Calculated properties

| Crystal | Symmetry | Functional | Calculated band gap [eV] | experiment |
|---|---|---|---|---|
| LaSi₂ | P6/mmm | r2SCAN+rVV10 | 0.00 | LaSi2 (I41/amd): band gap = 0 eV (a metal, no gap) |
| BaNb₂O₄ | Pbcm | HSE06 | 1.46 | - |
| CsTa4Ru7Ge2As4 | I-4m2 | r2SCAN+rVV10 | 0.00 | - |
| LiCuCdSiSe₂S₂ | Pc | r2SCAN+rVV10 | 1.58 | - |
| CaMgCuH₅ | Ama2 | r2SCAN | 1.53 | - |
| VS | P1 | HSE06 | 1.04 | - |
| ordered Sn₀.₁₂₅Ge₀.₆₂₅Si₀.₂₅ | I4̄ | HSE06 | 0.77 | - |
| TiZnSb2 | I-42d | HSE06+D3 | 0.95 | - |